With r2SCAN, we obtain for La3Ga5SnO14 (P3) a shear modulus of elasticity of 48 GPa and an elastic modulus of 128 GPa. With r2SCAN+D4, we obtain for perfluoropentacene (C22F14) (P21/c) a shear modulus of elasticity of 7 GPa and an elastic modulus of 17 GPa. Calculations on Mg3ZnSe4 (P-43m) with r2SCAN yield a shear modulus of elasticity of 20 GPa and an elastic modulus of 53 GPa. Calculations on Zr2Mn3Ni (P63/mmc) with r2SCAN yield a shear modulus of elasticity of 77 GPa and an elastic modulus of 186 GPa. With r2SCAN, we obtain for Pd3Zn4 (R-3) a shear modulus of elasticity of 27 GPa and an elastic modulus of 78 GPa. With r2SCAN, we obtain for PbTi2O5 (Pmmn) a shear modulus of elasticity of 37 GPa and an elastic modulus of 90 GPa. With r2SCAN, we obtain for In3Se2 (R-3m) a shear modulus of elasticity of 19 GPa and an elastic modulus of 50 GPa. With r2SCAN, we obtain for Sr3Cu2Si3 (Cmcm) a shear modulus of elasticity of 33 GPa and an elastic modulus of 82 GPa. With r2SCAN, we obtain for Y4BS3 (Cmmm) a shear modulus of elasticity of 64 GPa and an elastic modulus of 155 GPa. With r2SCAN, we obtain for Cd2ZnS3 (Imm2) a shear modulus of elasticity of 22 GPa and an elastic modulus of 59 GPa. With r2SCAN+rVV10, we obtain for Sc3GeS2 (Immm) a shear modulus of elasticity of 67 GPa and an elastic modulus of 164 GPa. Calculations on HgCdBe2S4 (I-42m) with r2SCAN+rVV10 yield a shear modulus of elasticity of 31 GPa and an elastic modulus of 82 GPa. With r2SCAN, we obtain for Sc2Si2O7 (P21/c) a shear modulus of elasticity of 81 GPa and an elastic modulus of 208 GPa. Experiment gives Sc2Si2O7 (beta (type C), C2/m) a Young's modulus of 229 GPa (ceramic, 300 K, nanoindentation). Calculations on GdRu3B2 (P6/mmm) with r2SCAN yield a shear modulus of elasticity of 100 GPa and an elastic modulus of 262 GPa. Calculations on ZrOSe (P213) with r2SCAN yield a shear modulus of elasticity of 55 GPa and an elastic modulus of 145 GPa. Calculations on La4PtTe3 (Cmmm) with r2SCAN yield a shear modulus of elasticity of 26 GPa and an elastic modulus of 67 GPa. With r2SCAN, we obtain for Ra3Mo2O9 (R-3c) a shear modulus of elasticity of 28 GPa and an elastic modulus of 74 GPa. Calculations on Ba6Ni25S27 (Pm-3m) with r2SCAN yield a shear modulus of elasticity of 21 GPa and an elastic modulus of 57 GPa. Calculations on filled skutterudite LaFe4As12 with r2SCAN yield a shear modulus of elasticity of 97 GPa and an elastic modulus of 229 GPa. With r2SCAN+rVV10, we obtain for BaLaCuTe3 (Pnma) a shear modulus of elasticity of 19 GPa and an elastic modulus of 50 GPa. With r2SCAN+rVV10, we obtain for Pb3CdSe4 (Pm-3m) a shear modulus of elasticity of 29 GPa and an elastic modulus of 75 GPa. Calculations on Sc11Ge10 (I4/mmm) with r2SCAN yield a shear modulus of elasticity of 57 GPa and an elastic modulus of 142 GPa. Calculations on La5Pb3As (P63/mcm) with r2SCAN yield a shear modulus of elasticity of 29 GPa and an elastic modulus of 73 GPa. Calculations on Cu2Mg(PO4)2 (P-1) with r2SCAN+U yield a shear modulus of elasticity of 50 GPa and an elastic modulus of 128 GPa.